- ordered Sr0.5Ca0.5O (space group No. 141): HSE06 theoretical energy gap 5.0 eV
- BeZn4Se2Te3 (space group Cm): SevenNet-l3i5 (machine-learned potential) formation energy from the elements -0.5 eV per atom
- ZrNbCN (space group No. 51): PBEsol wavenumber of the lowest-lying optical phonon at the Brillouin zone centre (negative if imaginary) 173.2 cm⁻¹, electron-phonon interaction constant lambda 0.297, electronic mean free path ℓ at 300 K 11.01 nm
- epsilon-Fe, sheared by +0.75% between the [0001] and [1-100] axes: vdW-DF2 theoretical energy gap 0.0 eV [measured: unstrained Fe (Im-3m): band gap = 0 eV (a metal, no gap)]
- Au6AgPd (space group Cmmm), on the lattice of Au6LiAg: r2SCAN wavenumber of the lowest-lying optical phonon at the Brillouin zone centre (negative if imaginary) 56.52 cm⁻¹
- CaAgGe (space group No. 194): r2SCAN direction-averaged Drude plasma frequency 4.963 eV, in-plane Drude plasma frequency 4.063 eV, Drude plasma frequency for light polarized along c 6.394 eV, direction-averaged resistivity scaling figure of merit (ρ0λ) 13.34 10⁻¹⁶ Ω m², bulk resistivity × MFP, basal plane 19.89 10⁻¹⁶ Ω m², c-axis resistivity scaling figure of merit (ρ0λ) 8.039 10⁻¹⁶ Ω m²
- BaCo2O6 (space group No. 162): PBEsol bulk elastic modulus 107 GPa
- Hf2CS (space group No. 160): LDA (remark: doubtful) Drude plasma frequency for light polarized along c 1.282 eV, c-axis resistivity scaling figure of merit (ρ0λ) 132.0 10⁻¹⁶ Ω m²
- In5GaP2Bi4 (space group No. 5), at the lattice parameters of In5GaAs2Bi4: PET-OMat-S (machine-learned potential) (remark: without LO-TO splitting) highest phonon wavenumber at q = 0 (without LO–TO splitting) 266 cm⁻¹
- Ti2Te (space group No. 194), at the lattice parameters of Pt2Te: HISS electronic DOS in a window of about ±0.2 eV centered on the Fermi energy 0.702 states/eV per atom, spin polarization near EF -39.83 %, largest local magnetic moment (spin contribution) 1.026 Bohr magnetons
- SrAl2Si2O8 (space group P-3): r2SCAN formation energy from the elements -3.3 eV per atom
- Mg2CdZnSe4 (space group No. 25): LDA electron band mass 0.13 m_0
- ScPt2Ni (space group No. 65): r2SCAN electronic DOS in a window of about ±0.4 eV centered on the Fermi energy 0.510 states/eV per atom, spin polarization near EF -52.66 %, largest local magnetic moment (spin contribution) 0.583 Bohr magnetons
- ZrNi6P4 (space group No. 187): SevenNet-l3i5 (machine-learned potential) wavenumber of the lowest-lying optical phonon at the Brillouin zone centre (negative if imaginary) 71.33 cm⁻¹
- Cu2Au2Ag (space group C2/c), -0.75% biaxial strain in the (001) plane: v2-sregTM electronic DOS in a window of about ±0.2 eV centered on the Fermi energy 0.267 states/eV per atom
- Ta2NbV3Mn6 (space group No. 65), (010) in-plane biaxial strain of +2%: r2SCAN electronic DOS in a window of about ±0.4 eV centered on the Fermi energy 0.373 states/eV per atom, elastic strain energy 12.87 meV atom⁻¹, avg. in-plane stress (+ = tension) 7.528 GPa
- CsPbGaCl6 (space group P312): HSE06 theoretical minimum direct energy gap 4.785 eV
- LiMnSb (space group No. 129): AM05 (remark: not the ground state) magnetic moment 1.3 Bohr magnetons per atom
- LaLuNb2O8 (space group No. 8), (001) in-plane biaxial strain of -2%: PBEsol wavenumber of the lowest-lying optical phonon at the Brillouin zone centre (negative if imaginary) 69.96 cm⁻¹, mean electronic dielectric constant ε∞ 5.324, orientationally averaged refractive index in the long-wavelength limit 2.307
- ZrNb3Al2C2 (space group No. 156): r2SCAN lattice constant a 3.148 Å, unit cell dimension c 14.13 Å, ρ 6.132 g/cm3, mean NN distance 2.372 Å
- Mg4RhCu (space group P4/mmm): r2SCAN electronic DOS in a window of about ±0.2 eV centered on the Fermi energy 0.269 states/eV per atom, direction-averaged Drude plasma frequency 6.049 eV, in-plane Drude plasma frequency 6.275 eV, Drude plasma frequency for light polarized along c 5.569 eV, direction-averaged resistivity scaling figure of merit (ρ0λ) 13.20 10⁻¹⁶ Ω m², bulk resistivity × MFP, basal plane 12.31 10⁻¹⁶ Ω m²
- CdC2N2Se2 (space group No. 15): LMBJ (remark: doubtful) electron band mass 1.55 m_0
- NaLuRuH6 (space group No. 216): LDA (VWN) electron band mass 0.61 m_0
- Hg2Zn2Se3Te (space group No. 115): HSE06 theoretical energy gap 0.6 eV